In experiments on GaSb (F-43m), the highest zone-centre phonon is 226 cm⁻¹ (by Raman scattering, on a bulk sample). revPBE+D3(BJ) gives zinc-blende gallium(III) antimonide in #216 (remark: without LO-TO splitting) a maximum zone-center phonon frequency (no LO-TO splitting) of 230 cm^-1.
bond-order (force field) predicts that Cd2 Se1 Te1 in #156 ((0001)-plane biaxial strain: +3%) has an energy relative to the unstrained structure of 14.05 meV atom⁻¹ and an average in-plane stress (tensile positive) of 2.344 GPa.
MACE-MPA-0 (machine-learned potential) gives the cesium indium niobium oxide CsInNb2O7 in #123 an average volume per atom of 16 Å³ per atom.
HSE06@PBE gives the hafnium zirconium selenide HfZr3Se8 in #121 a computed minimum direct band gap of 1.508 eV.
Experimentally, Cr (Im-3m) has a volume of 11.99 Å³/atom (diffraction). r2SCAN meta-GGA predicts that hcp elemental chromium has an average volume per atom of 12 Å³ per atom.
BLYP gives the lead cobalt zinc sulfide Pb2CoZnS4 in #123 an average DOS within approximately ±0.2 eV of the Fermi level of 0.559 states/eV per atom, a spin polarization near the Fermi level of -72.45 % and a highest spin moment of any atom of 1.361 μ_B.
DFT (PBE) predicts that the sodium zinc hafnium oxide Na2ZnHfO4 in #12 has a ΔHf of -2.4 eV atom⁻¹.
DFT (PBEsol) gives PbZrO3 (lead(II) zirconate) in #99 (remark: without LO-TO splitting) a maximum zone-center phonon frequency (no LO-TO splitting) of 554 cm^-1.